## Ra₂AgO₄ (space group I4/mmm, no. 139)
linear response in PBEsol results
electron-phonon coupling constant: 0.21

## LiRhGa2 (space group Fm-3m)
linear response in PBEsol results
electron-phonon coupling constant: 0.73
experiment: electron–phonon coupling constant 0.52 (polycrystal, by McMillan's formula, inverted McMillan formula from Tc and the Debye temperature)

## TlSnS₂ (space group P3̄m1, no. 164)
linear response in PBEsol results
electron-phonon coupling constant: 1.33

## NaCaAl₄ (space group F4̄3m, no. 216)
linear response in PBEsol results
electron-phonon coupling constant: 0.64

## rock-salt lanthanum monotelluride
linear response in PBEsol results
electron-phonon coupling constant: 0.42

## SrRh₃Ga₂ (space group P6/mmm, no. 191)
linear response in PBEsol results
electron-phonon coupling constant: 0.67

## PrMg₂PdSn (space group I4/mmm, no. 139)
linear response in PBEsol results
electron-phonon coupling constant: 0.28

## CaRh₆As₄ (space group P6̄m2, no. 187)
linear response in PBEsol results
electron-phonon coupling constant: 0.44